Formula, Symmetry, System, Functional, Remark, Theoretical band gap [eV], lab value
monoclinic Ga5P2As3, Cm, "(010) face, 3.9 Å film", DFT-PBEsol, -, 1.60, "bulk GaAs0.6P0.4 (alloy, F-43m): band gap = 1.91 eV (300 K)"
rhombohedral W-Re compound W4Re, R-3m, "(0001) face, 13.6 Å film", DFT-r2SCAN, -, 0.00, -
NbP, I41md, "(110) surface, 8.3 Å film", SCAN, doubtful: so small a gap may close between the k-points, 0.06, "bulk NbP (I41md): band gap = 0 eV (a metal, no gap)"
orthorhombic GeSiO4, Cmmm, "(010) face, 12.4 Å film", PBE0@PBE, -, 4.82, -
PtPdGe2, Pmn21, "(100) surface, 3.7 Å film", DFT-PBEsol, -, 0.00, -
rock salt MgTe, -, "(001) face, 17.9 Å film", HSEsol, -, 1.19, "bulk MgTe (zincblende, F-43m): band gap = 3.4 eV (direct, low temperature)"
cubic Ni-Co-Al compound NiCoAl, F-43m, -, revPBE, -, 0.00, -
monoclinic Sn3S2Se4, Cm, "2D slab, 1 layer", HSE06@PBE, -, 1.49, -